Computed values

Task: estimate the DFT-HSE06 result for chalcopyrite CdSiAs2 (I-42d).
Answer: calculated largest energy gap near the Fermi level 1.440 eV and calculated energy gap between occupied and unoccupied states 1.440 eV
As measured, it has a band gap of 1.55 eV (chalcopyrite, at Γ).

Task: estimate the DFT-r2SCAN result for Al substituting for Hg in CuHgF5 (P-1) (1 in 4).
Answer: calculated largest energy gap near the Fermi level 1.160 eV and calculated energy gap between occupied and unoccupied states 0.177 eV

Task: estimate the TM result for a neutral Cu vacancy defect in KCuH₂ (I4̄2d, tetragonal) (32 atoms per supercell).
Answer: calculated largest energy gap near the Fermi level 2.261 eV and calculated energy gap between occupied and unoccupied states 0.000 eV

Task: estimate the rMGGAC result for MgAl₄O₇ (C2/c, monoclinic).
Answer: calculated largest energy gap near the Fermi level 5.464 eV and calculated energy gap between occupied and unoccupied states 5.464 eV

Q: What does HSEsol give for Cs₂V₅O₁₃ (I4mm, tetragonal)?
A: The calculated largest energy gap near the Fermi level is 2.380 eV, the calculated energy gap between occupied and unoccupied states is 2.380 eV and the maximum spin magnetic moment on a single atom is 0.705 μ_B.

Q: What does optB88-vdW give for Pb7Se6Te (R-3m)?
A: The calculated largest energy gap near the Fermi level is 0.459 eV and the calculated energy gap between occupied and unoccupied states is 0.459 eV.

Q: What does r²SCAN-L give for InAlO3 (R3)?
A: The calculated largest energy gap near the Fermi level is 2.932 eV and the calculated energy gap between occupied and unoccupied states is 2.932 eV.

Task: estimate the DFT-PBEsol result for La₂CuSbS₅ (Ima2, orthorhombic) (remark: doubtful: it relaxed to a cell whose proportions differ from the given one's by over 8%).
Answer: calculated largest energy gap near the Fermi level 1.350 eV and calculated energy gap between occupied and unoccupied states 1.350 eV
Measurements on it find a band gap of 2.06 eV.

Task: estimate the HSE06+D3(BJ) result for Be substituting for Ga in β-GaSe (P63/mmc) (25% Be).
Answer: calculated largest energy gap near the Fermi level 0.531 eV and calculated energy gap between occupied and unoccupied states 0.000 eV
Measurements on undoped GaSe (hexagonal, P63/mmc) find a band gap of 2.09 eV.

Q: What does HISS give for a neutral Se vacancy defect (site 3 of 4) in ordered In₀.₇₅Ga₀.₂₅Se (R3m, rhombohedral) (32 atoms per supercell)?
A: The calculated largest energy gap near the Fermi level is 1.044 eV and the calculated energy gap between occupied and unoccupied states is 1.044 eV.

Task: estimate the GW (G0W0 from r²SCAN) result for Mo2S3Se (Pmc21).
Answer: calculated largest energy gap near the Fermi level 1.335 eV and calculated energy gap between occupied and unoccupied states 1.335 eV
As measured, Mo2S3Se (alloy, P63/mmc) has an optical gap of 1.79 eV (1 layer, photoluminescence).

Task: estimate the DFT-PBEsol result for a neutral Na vacancy defect in ordered K₀.₅Na₀.₅HgBr₃ (R3̄, rhombohedral) (40 atoms per supercell).
Answer: calculated largest energy gap near the Fermi level 2.189 eV and calculated energy gap between occupied and unoccupied states 0.000 eV